Calculated properties

| formula | symmetry | functional | average volume per atom [A^3/atom] | measured |
|---|---|---|---|---|
| ZrTaSiGe | Pmmm, #47 | PBE | 17.6 | - |
| CuGaAsBr | R3m, #160 | PBE | 24.3 | - |
| alpha-tantalum metal | - | PBEsol | 17.7 | volume = 18.06 Å³/atom (diffraction) |
| Al3GaSb2As2 | Cmm2, #35 | PBEsol | 25.9 | - |
| SrCaFe4As4 | Cmmm, #65 | PBE | 17.6 | - |
| WSnTe2Se2 | P-1 | optB88-vdW | 30.3 | - |
| copper tantalum selenide | P-43m, #215 | PBE | 23.7 | - |
| ordered Sc0.5In0.5N | R-3m, #166 | MACE-MPA-0+D3(BJ) (machine-learned potential) | 12.0 | - |